{"compound": "copper diphosphide", "space_group": "P2₁/c, no. 14", "method": "LDA", "volume [Å³ per atom]": 15.2, "measured": "volume 16.14 Å³/atom (diffraction)"}
{"compound": "PbO", "space_group": "P4/nmm", "method": "PBE0", "energy of formation [eV per atom]": -1.08, "measured": "formation enthalpy -219 kJ/mol, or -1.135 eV/atom (litharge, 298 K)"}